DFT results

Compound  Symmetry  System  Functional  Remark  Result  experiment
trigonal MnNiCl₆  No. 162  -  r²SCAN+rVV10  -  lattice constant a 6.024 Å; lattice constant c 5.755 Å  -
orthorhombic SrNi₂ZnF₈  No. 65  -  r²SCAN+rVV10  -  magnetic moment 0.33 μB/atom  -
orthorhombic Fe₃Pt₄Ni₄  No. 71  -  SevenNet-0 (machine-learned potential)  doubtful: it relaxed to a cell whose proportions differ from the given one's by over 8%  volume 13.1 Å³/atom  -
hexagonal Co₃Ni(0001) slab  No. 194  7.9 Å film  r2SCAN meta-GGA  doubtful: it includes the strain energy of another functional's geometry  surface energy 2.32 J/m2  -
tetragonal WO3  P4/ncc  Au substituting for W, 1 in 8  HSE06 hybrid DFT  doubtful: the run may have ended in a false, metastable or unconverged electronic or spin state  computed widest gap near the Fermi level 1.417 eV; computed gap between filled and empty levels 0.000 eV  undoped WO3 (monoclinic, P21/c): band gap 2.8 eV
Heusler NbCo2Al  Fm-3m  (110) surface, 4.2 Å film  HSE06 hybrid DFT  -  computed band gap 0.00 eV  -
CuSnSbSe3  P21/m  (110) surface, 10.7 Å film  HSE06 hybrid DFT  doubtful: it includes the strain energy of another functional's geometry  surface energy 0.11 J/m2  -
orthorhombic Mg₃RhGa₂(010) slab  No. 71  8.8 Å film  HISS  doubtful: it includes the strain energy of another functional's geometry  surface energy 1.01 J/m2  -
Ag2GeSTe2  Cmc21  (100) surface, 13.0 Å film  HSE06 hybrid DFT  -  ionization potential 5.43 eV  -
ScCrO4  I41/amd  (110) surface, 7.2 Å film  DFT (PBEsol)  -  magnetic moment 0.17 μB/atom  -
monoclinic TaSe₂H  No. 8  -  r²SCAN+D3(BJ)  -  volume 16.8 Å³/atom  -
hexagonal Y₄SnC₂Bi  No. 187  -  HSEsol  -  density of states within about 0.4 eV of the Fermi level 0.259 states/eV per atom  -
TiRuFeAl  F-43m  Os substituting for Ru, 1 in 8  MS-PBEl  doubtful: it includes the strain energy of another functional's geometry  substitution energy 0.19 eV  -
monoclinic K₂Ti₂O₅ (potassium dititanate)  No. 12  (010) surface plane, 3.8 Å film  r2SCAN meta-GGA  -  ionization potential 4.90 eV  -
tetragonal RbCl₂F(110) slab  No. 123  8.4 Å film  WC  -  surface energy 0.12 J/m2  -
tetragonal MoCuAl₂  No. 123  neutral molybdenum vacancy defect (Vac_Mo), 32-atom cell, from the pure elements  r2SCAN meta-GGA  -  formation energy 0.42 eV  -
tetragonal CrNi₂(001) slab  No. 139  5.3 Å film  DFT (PBEsol)  -  surface energy 2.57 J/m2  -
orthorhombic Ba₅InGa₂  No. 69  tin incorporated on the gallium sublattice (Sn_Ga), 1 in 8  r²SCAN-L  -  density of states within about 0.4 eV of the Fermi level 1.095 states/eV per atom  -
YScGa  -  (100) thin film, about 8 Å thick (on the ordered crystal's own axes), with In for the outermost Ga  SG4  -  density of states within about 0.2 eV of the Fermi level 1.594 states/eV per atom  -
rhombohedral Ni₅Sn  No. 155  neutral antisite tin on the nickel sublattice (Sn_Ni) (next to 10 Ni and 2 Sn), 24-atom cell  DFT (PBEsol)  -  density of states within about 0.4 eV of the Fermi level 1.230 states/eV per atom; largest spin moment on one atom 0.000 μB  -
rhombohedral ZrS₂ (zirconium disulfide)  No. 166  2D sheet, 2 layers  rVV10  -  ionization potential 6.58 eV  ZrS2 (P-3m1): ionisation energy 6.9 eV (single crystal, (001) face, photoemission threshold)
orthorhombic InCrS₃  No. 36  2D sheet, 1 layer  rVV10  -  cleavage energy 0.43 J/m2  -
inverse trirutile WV₂O₆  -  -  DFT (PBEsol)  -  formation energy -2.31 eV/atom  -
cubic RhF₃ (rhodium trifluoride)  No. 227  neutral rhodium vacancy defect (Vac_Rh), 32-atom cell, F-rich  HSE06 hybrid DFT  doubtful: it includes the strain energy of another functional's geometry  formation energy -0.18 eV  -